Calculated properties

Compound  Space group  measured  Theory  Result
HgPb$_{2}$F$_{6}$  #189  -  HSE  calculated least direct gap 4.32 eV
α-PdCl2  Pnnm  -  HSE  calculated least direct gap 2.84 eV
LaAu3I6  R-3  -  HSE  calculated least direct gap 3.35 eV
Li5Fe2Cr3O10  C2/m  -  GGA-PBE  calculated least direct gap 0.55 eV
InCuLi$_{2}$As$_{2}$  #122  -  HSE  calculated least direct gap 0.68 eV
LiSi$_{2}$BO$_{6}$  #1  -  GGA-PBEsol  calculated least direct gap 5.62 eV
FeI3  R-3  -  r2SCAN+rVV10  calculated least direct gap 0.68 eV
PtCs$_{2}$Te$_{2}$  #71  -  HSE  calculated least direct gap 2.34 eV
K2CuAuBr6  P21/c  -  HSE  calculated least direct gap 0.88 eV
LuSeF  #194  -  HSE  calculated least direct gap 3.77 eV
IrAsS  Pca21  -  HSE  calculated least direct gap 3.06 eV
Li$_{2}$SiAs$_{2}$  #122  -  HSE  calculated least direct gap 2.09 eV
skutterudite cobalt triarsenide  -  band gap 0.18 eV (skutterudite, polycrystal, hot-pressed, resistivity)  HSE  calculated least direct gap 0.66 eV
ordered MgTe$_{0.75}$S$_{0.25}$  #121  -  HSEsol  calculated least direct gap 2.99 eV; density 3.55 g/cm³; energy above competing phases 38 meV/atom
TlLuS2  P63/mmc  -  HSE  calculated least direct gap 3.05 eV; density 7.27 g/cm³
NaLi$_{3}$S$_{2}$O$_{8}$  #1  -  HSE  calculated least direct gap 7.64 eV; density 2.28 g/cm³; energy above competing phases 41 meV/atom
NbMnCsO$_{4}$  #82  -  r2SCAN+U  calculated least direct gap 3.70 eV
CsBF4  I41/amd  -  GGA-PBE  calculated least direct gap 7.63 eV
CuFeS2  P-42m  CuFeS2 (I-42d): smallest direct gap 0.76 eV (film, spectroscopic ellipsometry)  r²SCAN  calculated least direct gap 0.92 eV
AcPbLiO$_{4}$  #129  -  HSE  calculated least direct gap 1.87 eV
TlPb2F5  I4/mcm  -  HSE  calculated least direct gap 5.41 eV
CoRbO$_{2}$  #129  -  HSE  calculated least direct gap 3.36 eV
double perovskite BiNaCs$_{2}$Br$_{6}$  -  -  HSE  calculated least direct gap 4.10 eV
Ac$_{2}$CaS$_{4}$  #122  -  HSE  calculated least direct gap 3.41 eV
Sr6Mn3O11  Immm  -  r2SCAN+U  calculated least direct gap 1.49 eV
VMgTlO$_{4}$  #146  -  HSE  calculated least direct gap 4.79 eV
YZrF7  Imma  -  GGA-PBE  calculated least direct gap 5.87 eV
Au$_{4}$Tl$_{2}$S$_{3}$  #59  -  HSE  calculated least direct gap 1.76 eV; density 9.28 g/cm³; energy above competing phases -14 meV/atom
ScSeI  P3m1  -  HSE  calculated least direct gap 3.29 eV
LiLuF4  I41/a  band gap 10.4 eV (scheelite, single crystal), density 6.19 g/cm³ (scheelite, single crystal)  HSE  calculated least direct gap 10.02 eV; density 6.14 g/cm³; energy above competing phases -36 meV/atom
AlMgKSb$_{2}$  #119  -  HSEsol  calculated least direct gap 1.15 eV; density 3.73 g/cm³; energy above competing phases 38 meV/atom
PaOCl$_{3}$  #12  -  r2SCAN+rVV10  calculated least direct gap 2.81 eV